Q: What does PBE+U give for GdNi2Ga3 in Cmcm?
A: The lattice parameter a is 9.609 Å, the b is 7.879 Å and the unit-cell parameter c is 5.171 Å.

Q: What does PBEsol give for trigonal Ge<sub>2</sub>O<sub>8</sub>SiSn in P3, #143?
A: The lattice parameter a is 5.227 Å, the unit-cell parameter c is 9.354 Å, the density ρ is 3.152 g/cm^3 and the mean nearest-neighbour distance is 1.704 Å.

Q: What does PBEsol give for cubic FeLa<sub>2</sub>S<sub>6</sub>Ti in Fm-3m, #225 (under 1.5 GPa)?
A: The lattice parameter a is 9.040 Å, the density ρ is 5.160 g/cm^3, the mean nearest-neighbour distance is 2.406 Å, the shortest La nearest-neighbour distance is 3.197 Å, the longest La–neighbour distance in the first coordination sphere is 3.197 Å and the volume strain ε<sub>V</sub> is -1.359 %.

Q: What does PBEsol give for alpha-O<sub>3</sub>W in P4/nmm, #129 (uniaxial strain ε = +2.25% along [001])?
A: The lattice parameter a is 5.317 Å, the unit-cell parameter c is 4.001 Å, the density ρ is 6.805 g/cm^3, the mean nearest-neighbour distance is 1.831 Å, the shortest O nearest-neighbour distance is 1.762 Å and the longest O–neighbour distance in the first coordination sphere is 1.900 Å.
In the lab, unstrained O3W (P21/c) shows a density of 7.27 g/cm³ (X-ray density). In the lab, unstrained O3W (P4/nmm) shows a = 5.303, c = 3.935 Å (diffraction).

Task: estimate the PBEsol result for defect chalcopyrite In<sub>2</sub>Te<sub>4</sub>Zn (under 1.5 GPa).
Answer: lattice parameter a 6.016 Å, unit-cell parameter c 12.10 Å, density ρ 6.107 g/cm^3, mean nearest-neighbour distance 2.671 Å, shortest Zn nearest-neighbour distance 2.624 Å and longest Zn–neighbour distance in the first coordination sphere 2.624 Å
Measurements on In2Te4Zn (defect chalcopyrite, I-4) at ambient pressure find a = 6.122, c = 12.24 Å (298 K) and a density of 5.83 g/cm³.

Q: What does PBEsol give for Ba3Sr3Mn2N6 in P-6 (+4.5% biaxial strain in the (0001) plane)?
A: The lattice parameter a is 8.269 Å, the unit-cell parameter c is 5.160 Å, the density ρ is 4.722 g/cm^3, the mean nearest-neighbour distance is 2.119 Å, the shortest Mn nearest-neighbour distance is 1.697 Å and the longest Mn–neighbour distance in the first coordination sphere is 1.723 Å.

Task: estimate the PBE result for monoclinic CoCu in C2/m, #12 (uniaxial strain ε = -1.6% along [100]).
Answer: lattice parameter a 8.942 Å, b 2.541 Å, unit-cell parameter c 4.389 Å, density ρ 8.886 g/cm^3, mean nearest-neighbour distance 2.429 Å and shortest Cu nearest-neighbour distance 2.449 Å

Task: estimate the r2SCAN result for tetragonal AsLaRh in I4<sub>1</sub>md, #109 (uniaxial strain ε = +1.5% along [110]).
Answer: lattice parameter a 4.225 Å, unit-cell parameter c 14.88 Å, density ρ 7.920 g/cm^3, mean nearest-neighbour distance 2.701 Å, shortest La nearest-neighbour distance 3.189 Å and longest La–neighbour distance in the first coordination sphere 3.299 Å
As measured, unstrained AsLaRh (I41md) has a = 4.187, c = 14.95 Å (diffraction).

Task: estimate the PBE result for hexagonal LaRu<sub>3</sub>Si<sub>2</sub> in P6/mmm, #191 (uniaxial strain ε = +1.5% along [0001]).
Answer: lattice parameter a 5.656 Å, unit-cell parameter c 3.664 Å, density ρ 8.151 g/cm^3, mean nearest-neighbour distance 2.589 Å, shortest Si nearest-neighbour distance 2.454 Å and longest Si–neighbour distance in the first coordination sphere 2.454 Å
Measurements on unstrained LaRu3Si2 (P6/mmm) find a = 5.676, c = 3.558 Å (powder XRD at room temperature).

Task: estimate the PBEsol result for orthorhombic Fe<sub>2</sub>Ni<sub>2</sub>Pd<sub>3</sub>Pt in Amm2, #38.
Answer: lattice parameter a 3.663 Å, b 7.533 Å, unit-cell parameter c 7.546 Å, density ρ 11.86 g/cm^3, mean nearest-neighbour distance 2.575 Å and shortest Pd nearest-neighbour distance 2.573 Å

Q: What does PBE+U give for monoclinic HgNiO<sub>7</sub>P<sub>2</sub> in C2/c, #15?
A: The lattice parameter a is 14.52 Å, the b is 4.851 Å, the unit-cell parameter c is 8.940 Å and the conventional-cell β is 101.1 °.

Q: What does PBE give for HfMnIr2B2 in P-62m?
A: The lattice parameter a is 8.715 Å and the unit-cell parameter c is 3.276 Å.

Q: What does r2SCAN give for tetragonal SeTl in I4/mcm, #140?
A: The lattice parameter a is 8.146 Å, the unit-cell parameter c is 7.084 Å, the density ρ is 8.007 g/cm^3, the mean nearest-neighbour distance is 2.897 Å and the shortest interatomic distance involving Tl is 2.701 Å.
Measurements on it find a = 8.02, c = 7 Å (tetragonal, single crystal, X-ray diffraction) and a density of 8.2 g/cm³ (tetragonal).

Q: What does PBE+U give for orthorhombic O<sub>4</sub>TlV<sub>2</sub> in Pnma, #62?
A: The lattice parameter a is 9.588 Å, the b is 3.060 Å and the unit-cell parameter c is 13.56 Å.

Q: What does PBE give for cubic perovskite CsHgF3 in Pm-3m?
A: The lattice parameter a is 4.673 Å, the density ρ is 6.355 g/cm^3, the mean nearest-neighbour distance is 2.530 Å, the shortest Cs nearest-neighbour distance is 3.304 Å and the longest Cs–neighbour distance in the first coordination sphere is 3.304 Å.
As measured, CsHgF3 (Pm-3m) has a = 4.57 Å.

Task: estimate the PBEsol result for wurtzite GaN in P63mc (+1.6% biaxial strain in the (11-20) plane).
Answer: lattice parameter a 3.213 Å, unit-cell parameter c 5.268 Å, density ρ 5.979 g/cm^3, mean nearest-neighbour distance 1.955 Å, shortest N nearest-neighbour distance 1.955 Å and longest N–neighbour distance in the first coordination sphere 1.975 Å
When unstrained GaN (hexagonal, P63mc) is measured, the density is 6.07 g/cm³. When unstrained GaN (wurtzite, P63mc) is measured, a = 3.19, c = 5.189 Å (298 K).